DFT results

Compound & Symmetry & System & Theory & Remark & Result & experiment \\
\hline
AgBO2 & I-42d & H substituting for O, 1 in 16 & HSE06 & - & computed largest gap near E$_F$ 2.478 eV; computed HOMO-LUMO gap 0.000 eV & - \\
Ba$_2$MgAl$_7$ & P-4m2 & substitutional Ag impurity at the Mg site, 1 out of 4 & SG4 & - & substitutional energy -0.21 eV & - \\
In3PAs2 & Cm & neutral In vacancy (site 5 of 6), 36-atom cell, from the pure elements & PET-OMat-S (machine-learned potential) & - & defect formation energy 3.23 eV & - \\
(001)-oriented Ta$_4$TiC$_5$ surface & Immm & 7.8 Å thick film & PBEsol & - & computed VBM–CBM gap 0.00 eV & - \\
HfZrCuSi4 & Cmcm & (001) surface, 7.3 Å film & HISS & - & work function φ 4.35 eV & - \\
LuH$_2$Br & R-3m & - & BEEF-vdW & without LO-TO splitting & maximum zone-center phonon frequency (no LO-TO splitting) 1237 cm⁻¹ & - \\
KNa2Cu3P2 & R-3m & Pd substituting for Cu, 1 in 12 & LDA & - & computed largest gap near E$_F$ 0.344 eV; computed HOMO-LUMO gap 0.000 eV & - \\
GeSe & Imm2 & - & r²SCAN+rVV10 & - & atomic volume 25.3 Å3/atom & GeSe (Pnma): volume = 22.91 Å³/atom (diffraction) \\
TiVWMn & F-43m & substitutional Li impurity at the Mn site, 1 out of 8 & r2SCAN & - & lattice parameter along the a axis 6.046 Å; average distance from the dopant site to its 8 nearest neighbors 2.650 Å; volume change per atom 0.544 % & - \\
(010)-oriented AgCo$_2$NiF$_8$ surface & Cmmm & 10.2 Å thick film & HSE06 & not the ground state & maximum local spin moment 3.037 Bohr magnetons & - \\
Mg$_4$ZnSTe$_3$Se & P1 & - & HSE06 & - & computed VBM–CBM gap 2.99 eV & - \\
TiVMo$_2$N$_4$ & P3m1 & substitutional Sn impurity at the vanadium site, 1 out of 4 & r2SCAN & doubtful: the cells may differ in a second way, such as a distortion that only some of them made, so their differences needn't come from the stated change & DOS near E$_F$ (about ±0.4 eV) 0.415 states/eV per atom & - \\
Ga$_2$Al$_2$AsSb$_3$ & C2 & substitutional Te impurity at the As site, 1 out of 4 & HSE06 & - & computed largest gap near E$_F$ 1.249 eV; computed HOMO-LUMO gap 0.000 eV & - \\
V3Ru & Cmcm & (001) surface, 10.4 Å film & HSE06 & doubtful: it includes the strain energy of another functional's geometry & surface energy per unit area 3.23 J m⁻² & - \\
Nb6InS8 & P3 & neutral S interstitial, 30-atom cell & PBEsol & - & DOS near E$_F$ (about ±0.4 eV) 0.313 states/eV per atom & - \\
CaV$_2$O$_5$ & Pmmn & substitutional Ta impurity at the vanadium site, 1 out of 8 & r2SCAN & - & lattice parameter along the a axis 3.607 Å; b-axis lattice constant 11.40 Å; cell parameter along the c axis 4.922 Å; ⟨d$_{NN}$⟩ at the dopant site 1.790 Å; volume change per atom 1.686 % & - \\